Simulation summary

1. ordered TiTa0.5Nb0.5CuRu [Pmm2, no. 25], 2:2 superlattice: LDA density of electronic states g(E) within roughly 0.4 eV on either side of the Fermi level 0.736 states/eV per atom
2. LiAgGa2O4 [P3m1], 1 + 1 superlattice: PBEsol formation energy -1.4 eV atom⁻¹
3. ordered Nb0.5Ta0.5S0.75Te0.75Se0.5 [P3m1, no. 156]: r2SCAN density of electronic states g(E) within roughly 0.4 eV on either side of the Fermi level 0.710 states/eV per atom
4. ZrSnSe4 [Cmmm]: PBE density of electronic states g(E) within roughly 0.4 eV on either side of the Fermi level 0.245 states/eV per atom
5. ordered Ge0.5Sn0.25Si0.25O2 [P1, no. 1], 2:2 superlattice: MACE-MPA-0 (machine-learned potential) formation energy -2.0 eV atom⁻¹
6. 2H-WSe2: optB88-vdW hole effective mass (harmonic mean over directions) 0.898 m₀; vs lab value: WSe2 (single layer, P63/mmc): hole mass = 0.54 m_e (monolayer, film, ARPES)
7. YScAlInN4 [Cm, no. 8], 1:1 superlattice: MACE-MPA-0 (machine-learned potential) VRH shear modulus G 77.79 GPa, Young's modulus (Voigt–Reuss–Hill average) 199.6 GPa, highest zone-center phonon frequency of the computed cell 591.7 cm-1, ν_VRH 0.283, longitudinal wave speed cL in a polycrystal 6.805 km/s, transverse wave speed cT in a polycrystalline solid 3.744 km/s
8. ordered CsCaBr1.5Cl1.5 [P-6m2, no. 187], 1:1 superlattice: PBE (remark: doubtful) hole effective mass (harmonic mean over directions) 1.769 m₀